Calculated properties

compound; space group; system; lab value; functional; remark; result
MnCr2S4; I41/amd; -; MnCr2S4 (Fd-3m): ordered moment 4.7 μB (powder, for Mn, 4.2 K, neutron diffraction); LDA; -; largest spin moment on one atom 3.764 μB
low cristobalite (SiO2); -; (001) slab, 15.8 Å film; SiO2 (amorphous): ionisation energy 9.4 eV; r2SCAN; -; ionization energy 8.34 eV
CoNb2O6; C2/m, #12; -; CoNb2O6 (Pbcn): volume 11.32 Å³/atom (diffraction); PBEsol; -; volume 11.9 Å³/atom
NbWSe4; P-6m2, #187; Cl_Se (next to 3 Nb), 1 in 16; -; rev-vdW-DF2; -; density of states within about 0.4 eV of the Fermi level 0.313 states/eV per atom
CaHF; F-43m; (110) surface, 5.8 Å film; -; HSE06@PBE; -; computed smallest direct gap 5.197 eV
ordered Sn0.5Ge0.5; R-3m, #166; Mn_Sn, 1 in 14; -; PBEsol; -; "lattice constant a 4.195 Å; lattice constant c 21.78 Å; mean distance from the doped site to its 4 nearest neighbours 2.522 Å; change in volume per atom -3.877 %"
(001)-oriented CsI surface; Fm-3m, #225; 7.8 Å film; CsI (Pm-3m): electron affinity 0.1 eV; HSE06+D3(BJ); -; electron affinity 1.29 eV
Sc2Te3; -; As_Te (6-fold site) in a sheet, 8.33% As; -; vdW-DF-cx; doubtful: the moment doesn't fit the electron count, so bands are partly filled on this k-mesh; "net spin moment of the cell 0.532 μB; largest spin moment on one atom 0.050 μB"